HSE06 gives ZrZnCuIn (F-43m) a C44 of 51.66 GPa, a ν (Hill average) of 0.336, a polycrystalline P-wave velocity of 4.459 km/s, a vt (polycrystal) of 2.216 km/s and a θD^el of 286.4 K.
PET-MAD-S 1.6 (machine-learned potential) predicts that NiAs-type titanium(II) selenide (+2% biaxial strain in the (11-20) plane) (remark: without LO-TO splitting) has a highest-frequency Γ mode without LO–TO splitting of 275 1/cm.
PBEsol predicts that BeSiAs2 (Pna2_1) has a calculated Eg (direct) of 1.012 eV.
LDA predicts that MgCdSnS3 (P3m1) has a hole eff. mass (directional harmonic avg.) of 0.510 m_e.
PBEsol+D3(BJ) gives RbNaZnO2 (C2/c) a hole eff. mass (directional harmonic avg.) of 1.398 m_e.
PET-OMAD-S (machine-learned potential) predicts that Si7C (I-42m) has a bulk modulus B0 of 109 GPa.
HISS predicts that Ag2In (Cmcm) has a density of states N(E) averaged over approximately EF ± 0.2 eV of 0.235 states/eV per atom.
PBEsol gives In2GaAlSb4 (Amm2) a polycrystalline P-wave velocity of 3.844 km/s, a vt (polycrystal) of 2.118 km/s and a θD^el of 222.1 K.
rVV10 predicts that Sc4SeS3Cl4 (Fmm2) has a formation energy per atom of -2.15 eV atom⁻¹.
HSE06 gives Li3Te2 (P4mm) a formation energy per atom of -0.80 eV atom⁻¹.
SCAN predicts that AuSnAs (R3m) (remark: doubtful: it includes the strain energy of another functional's geometry) has a formation energy per atom of -0.01 eV atom⁻¹.
r2SCAN gives Al2B3As3Sb2 (Imm2) a maximum first-shell bond length around aluminum of 2.577 angstrom.
r2SCAN predicts that Al6As5Sb (P3m1) (-1.5% biaxial strain in the (0001) plane) has a softest optical mode frequency at q = 0 (negative if unstable) of 42.26 1/cm, a direction-averaged lattice contribution to the thermal conductivity at room temperature of 48.09 W m-1 K-1, a phonon thermal conductivity perpendicular to the c-axis at room temperature of 56.77 W m-1 K-1 and a κl,avg (300 K, no isotope scattering) of 48.49 W m-1 K-1.
PBEsol gives YCu3Si2 (Cmmm) (remark: without LO-TO splitting) a highest-frequency Γ mode without LO–TO splitting of 399 1/cm.
r2SCAN gives L12 TiIr3 (Pm-3m) a volume of 14.3 A^3/atom. Experimentally, it has a volume of 14.36 Å³/atom (diffraction).
LDA gives lime (calcia) (-0.8% biaxial strain in the (111) plane) a total (electronic + ionic) dielectric constant of 14.4. Experiment gives unstrained CaO (Fm-3m) a static permittivity of 11.1 (infrared dielectric response).
TASK gives NaLiMg2B2N4 (C222) a hole eff. mass (directional harmonic avg.) of 1.414 m_e.
HSE06 predicts that ZrSnO4 (Cmmm) (remark: doubtful: it includes the strain energy of another functional's geometry) has a formation energy per atom of -2.61 eV atom⁻¹.
PBEsol+D3(BJ) gives AlGa3P3Sb (P3m1) (remark: doubtful: it includes the strain energy of another functional's geometry) a formation energy per atom of -0.26 eV atom⁻¹.
PBEsol gives HfTaNbCu (F-43m) a density of states N(E) averaged over approximately EF ± 0.2 eV of 0.809 states/eV per atom, an average band velocity magnitude at EF of 3.684 10⁵ m/s, a G_VRH of 61.53 GPa, an E_VRH of 164.3 GPa, a C11 of 218.2 GPa and a C12 of 140.3 GPa.
WC predicts that MgZnSe2 (P-4m2) (+0.75% biaxial strain in the (001) plane) has a calculated Eg (direct) of 1.776 eV.
r2SCAN gives Cs2NaAlBr3F3 (Fmm2) a volume of 27.5 A^3/atom.
MACE-MPA-0 (machine-learned potential) predicts that FeNbO4 (Cmmm) (remark: not the ground state) has a softest optical mode frequency at q = 0 (negative if unstable) of -105.0 1/cm.
HSE06 predicts that gallium orthotantalate (I4_1md) has a volume of 10.9 A^3/atom.
PBEsol+DMFT predicts that Ti2BC (Amm2) has a calculated VBM–CBM gap of 0.00 eV.
HISS+SOC gives In4GaAsBi4 (Imm2) a calculated VBM–CBM gap of 0.00 eV.
rVV10 predicts that HfNbSe2Te2 (P-3m1) (on the lattice of HfTiSe2Te2) has a density of states N(E) averaged over approximately EF ± 0.2 eV of 0.623 states/eV per atom.
PET-OMAD-S (machine-learned potential) predicts that ScGaAlN3 (I4mm) has a bulk modulus B0 of 213 GPa.
OFR2 gives Ti4MoAl (P4/mmm) (on the lattice of V4MoAl) a density of states N(E) averaged over approximately EF ± 0.2 eV of 1.100 states/eV per atom.
GLLB-SC gives CsNa2RhCl6 (R-3) (at 6 GPa) a calculated VBM–CBM gap of 3.51 eV.
PBEsol predicts that Ca2MgN2 (C2/m) (+0.5% biaxial strain in the (001) plane) has a calculated Eg (direct) of 0.239 eV.
PBEsol predicts that Ba3SrTa2O9 (P-3m1) (+1.2% biaxial strain in the (10-10) plane) (remark: without LO-TO splitting) has a highest-frequency Γ mode without LO–TO splitting of 819 1/cm.